Calculated properties

crystal & symmetry & case & theory & remark & magnetic moment [Bohr magnetons per atom] & lab value \\
\hline
AlMn₂Mo & Fm3̄m, cubic & (001)-plane biaxial strain: -4.5% & LDA (VWN) & - & 0.38 & - \\
AlNiRuTi & F4̄3m, cubic & at the lattice parameters of TiFeNiAl & LDA & - & 0.00 & - \\
Co₅Pd & P3̄m1, trigonal & pressure: 5 GPa & LAK & - & 1.62 & - \\
Mn₂S₄Sn & Cmmm, orthorhombic & +1.5% shear, axes [010] and [100] & r2SCAN & - & 0.00 & - \\
1T-VSe2 & P-3m1 & +4.5% shear strain between [1-100] and [11-20] & HSE06+D3(BJ) & doubtful: the cells may be in different spin or electronic states, so their differences needn't come from the stated change & 0.38 & - \\
AuFe₂Ir & C2/m, monoclinic & - & HSE06 & doubtful: this method may have relaxed the cell to another structure than the given one & 1.91 & - \\
Fe₆GeZn & P4/mmm, tetragonal & (001) plane strained biaxially by +1.6%, remaining dimensions unchanged & OFR2 & - & 1.79 & - \\
FeB & Cmcm & -1.2% biaxial strain in the (001) plane & HSE06 & - & 1.28 & FeB (Pnma): net moment = 0.55 μB/atom (from magnetic isotherms, on a polycrystal) \\